Calculated properties

Mo2Pd (C2/m), (001) surface by r2SCAN -> E$_{ad}$ of F using r²SCAN -1.52 eV
h-barium titanate by HSE06 -> average volume per atom 13.1 Å³ per atom; vs experimental value: volume 13.21 Å³/atom (296 K, diffraction)
ZrOsIrAl (F$\bar{4}$3m) by r2SCAN -> ΔE$_{f}$ -0.82 eV/atom
copper(I) tetrafluoroborate (I$\bar{4}$) by HSE06 -> magnetic moment per atom 0.00 μ_B/atom
K(HNO$_{3}$)$_{2}$(NO$_{3}$) (P1) by HSE06 -> theoretical electronic band gap 4.80 eV
magnesium tin nitride (P$\bar{4}$m2) by HSE06 -> theoretical electronic band gap 2.02 eV; vs experimental value: MgSnN2 (alloy, Fm-3m): band gap 2.3 eV
inverse spinel magnesium indium oxide (P4$_{1}$22) by HSE06 -> theoretical electronic band gap 3.05 eV
Hg$_{2}$SO$_{3}$F$_{4}$ (P2$_{1}$/c) by HSE06+D3 -> magnetic moment per atom 0.00 μ_B/atom